First-principles data

According to rev-vdW-DF2, cadmium tin telluride (Cd<sub>4</sub>SnTe<sub>5</sub>) in I4/mmm, no. 139 has a V/N of 29.8 Å3/atom. According to SG4, Hf<sub>2</sub>RuRh intermetallic in Fm-3m, no. 225 has a V/N of 16.6 Å3/atom. According to MS-B86bl, yttrium vanadium boride (YVB<sub>4</sub>) in P6/mmm, no. 191 has a V/N of 9.7 Å3/atom. At the MACE-MPA-0+D3(BJ) (machine-learned potential) level, SrAl<sub>2</sub>Te<sub>2</sub>Se<sub>2</sub> in Pnc2, no. 30 shows a V/N of 29.4 Å3/atom. According to HSE06, In<sub>4</sub>AlPAs<sub>4</sub> in Imm2, no. 44 (+1% axial strain in the [100] direction) has a V/N of 26.8 Å3/atom. According to MACE-MPA-0 (machine-learned potential), stannite Cu<sub>2</sub>HgSnS<sub>4</sub> ((001) in-plane biaxial strain of +1.5%) has a V/N of 22.1 Å3/atom. At the PBEsol level, Li<sub>6</sub>Br<sub>2</sub>ICl<sub>3</sub> in P1, no. 1 shows a V/N of 23.3 Å3/atom. According to LDA, zirconium carbide (Zr<sub>3</sub>C<sub>2</sub>) in P-3m1, no. 164 has a V/N of 15.0 Å3/atom. At the HSE06 level, chalcopyrite BeSnAs<sub>2</sub> shows a V/N of 22.0 Å3/atom. According to PET-OMat-S (machine-learned potential), WPtAg in P4/nmm (-2.4% biaxial strain in the (001) plane) has a V/N of 16.0 Å3/atom. According to HSE06, copper aluminum gallium selenide (Cu<sub>2</sub>AlGaSe<sub>4</sub>) in I-4, no. 82 has a V/N of 22.0 Å3/atom. According to HSE06, cesium potassium chloride (CsK<sub>3</sub>Cl<sub>4</sub>) in Cmmm, no. 65 has a V/N of 34.9 Å3/atom. At the PET-OMAD-S (machine-learned potential) level, PtAlSn in F-43m shows a V/N of 19.4 Å3/atom. According to r²SCAN, TaPtGa intermetallic in P6<sub>3</sub>/mmc, no. 194 has a V/N of 15.7 Å3/atom. At the r²SCAN level, Al<sub>3</sub>N<sub>2</sub>P in Imm2, no. 44 ((001) in-plane biaxial strain of -1.6%) shows a V/N of 12.9 Å3/atom. At the PET-MAD-S 1.6 (machine-learned potential) level, Ga<sub>2</sub>GeSe in I-42d, no. 122 shows a V/N of 23.7 Å3/atom. According to AM05, Ti<sub>2</sub>MoRu intermetallic in Fm-3m, no. 225 has a V/N of 14.7 Å3/atom. According to HISS, zirconium niobium arsenide (ZrNbAs) in I4/mmm, no. 139 has a V/N of 18.1 Å3/atom. At the r2SCAN+D3(BJ) level, 3R-NbSe<sub>2</sub> shows a V/N of 22.0 Å3/atom. In the lab, NbSe2 (R3m) shows a volume of 21.62 Å³/atom (diffraction). At the OFR2 level, Mo in Im-3m (+0.8% biaxial strain in the (111) plane) shows a V/N of 15.6 Å3/atom. As measured, unstrained Mo (Im-3m) has a volume of 15.59 Å³/atom (diffraction). At the WC level, L12 Pt<sub>3</sub>Pb shows a V/N of 17.0 Å3/atom. In the lab, it shows a volume of 16.71 Å³/atom (diffraction). At the SevenNet-0 (machine-learned potential) level, Sr<sub>3</sub>Ca<sub>3</sub>Pt<sub>3</sub>AgAu<sub>2</sub> in C2, no. 5 shows a V/N of 26.6 Å3/atom. At the r²SCAN level, HfZr3Au2 in P4mm shows a V/N of 20.9 Å3/atom. At the HSE06 level, Au<sub>2</sub>Cu<sub>2</sub>SnBi intermetallic in I4mm, no. 107 shows a V/N of 19.3 Å3/atom. At the r2SCAN+D3(BJ) level, ScZnAsO in R-3m, no. 166 shows a V/N of 15.3 Å3/atom. According to PBEsol, Rh2PtCu3 in Pm has a V/N of 12.8 Å3/atom. According to SevenNet-l3i5 (machine-learned potential), Tl3TeBr in C2/m (-3% biaxial strain in the (100) plane) has a V/N of 38.5 Å3/atom. At the r²SCAN level, aluminum tungsten oxide (Al<sub>2</sub>WO<sub>6</sub>) in P-31m, no. 162 (under an applied pressure of 7.5 GPa) shows a V/N of 9.1 Å3/atom. According to BEEF-vdW, Hf4S2Se5Te in P3m1 has a V/N of 27.3 Å3/atom. According to optB88-vdW, Ag<sub>2</sub>HgGeSe<sub>4</sub> in I-4, no. 82 has a V/N of 27.4 Å3/atom. According to PBEsol, potassium silver hydride (KAgH<sub>2</sub>) in C2/m, no. 12 has a V/N of 18.8 Å3/atom. According to PBEsol, rubidium sodium sulfide (RbNaS) in P4/nmm, no. 129 (-0.5% axial strain in the [001] direction) has a V/N of 27.1 Å3/atom. As measured, unstrained RbNaS (P4/nmm) has a volume of 27.78 Å³/atom (diffraction).